formula, space group, system, functional, remark, result, experiment
Nb2Ni, P4/nmm, on the lattice of Nb2Pd, r²SCAN+rVV10, -, calculated electronic band gap 0.0 eV, -
hieratite (F₆K₂Si), -, -, PBEsol, -, calculated density 2.782 g/cm^3; average nearest-neighbour interatomic distance 1.967 Å; cell parameter a 8.071 Å; average nearest-neighbor distance at the 12-coordinate K site 2.870 Å, "density = 2.665 g/cm³ (hieratite, synthetic), a = 8.19 Å (J1_1 (K2PtCl6 type), diffraction)"
S₂Se₂Te₃Zn₇, #12, -, r2SCAN, -, calculated density 6.178 g/cm^3; average nearest-neighbour interatomic distance 2.577 Å; cell parameter a 17.25 Å; unit-cell parameter b 3.753 Å; cell length c 9.610 Å; conventional unit-cell parameter β 113.4 °, -
LaLuO₃, #156, -0.75% uniaxial strain along [11-20], PBEsol, -, static εr 21, "unstrained LaLuO3 (perovskite, Pnma): static permittivity = 22 (single crystal)"
OTi₆, #163, +3.6% biaxial strain in the (10-10) plane, TM, -, average DOS within approximately ±0.4 eV of the Fermi level 0.905 states/eV per atom, -
F₅HHfK₂, #38, at 16 GPa, MS1, -, photon energy at which the absorption coefficient reaches 10 μm⁻¹ 6.363 eV; reflectance R at λ = 589 nm 6.232 %; index of refraction at 589 nm 1.665; extinction coefficient k at 589 nm 0.000; index of refraction at 193 nm 2.227; extinction coefficient k at 193 nm 0.223, -
CoFe, #51, -, PBEsol, not the ground state, volume 10 Å^3/atom, CoFe (Pm-3m): volume = 11.66 Å³/atom (diffraction)
Au₂F₁₂Mg, #115, -, r2SCAN, -, calculated Eg (direct) 1.728 eV, -
Pb₅Se₇SnZn, #160, -, r2SCAN, -, hole conductivity effective mass (directional harmonic mean) 0.638 m₀, -
Pt2Mo-type VNi2, Immm, "+3.6% biaxial strain in the (001) plane, other dimensions held", PET-OMAD-S (machine-learned potential), -, E_strain 41.07 meV atom⁻¹; mean in-plane stress σ∥ (positive = tensile) 15.24 GPa, -
Li2MnCl4, I-42m, +1.6% biaxial strain in the (001) plane, PBEsol, -, lattice strain perpendicular to the (001) planes -2.071 %, -
GePd₂, #194, on the lattice of Pd2Sn, WC, -, average DOS within approximately ±0.2 eV of the Fermi level 0.686 states/eV per atom, -
AuBi₂Ni₉, #123, -, PBEsol, -, formation energy per atom 0.1 eV atom⁻¹, -
Rb2SeCl4Br2, I4/mmm, on the lattice of Rb2SCl4Br2, HSE06, -, calculated Eg (direct) 3.222 eV; hole conductivity effective mass (directional harmonic mean) 1.333 m₀, -
AuInSb₄Sn₄, #3, -, WC, -, volume 27 Å^3/atom, -
B₂O₉S₂, #5, at 3 GPa, HSE06+D3, -, volume 10 Å^3/atom, -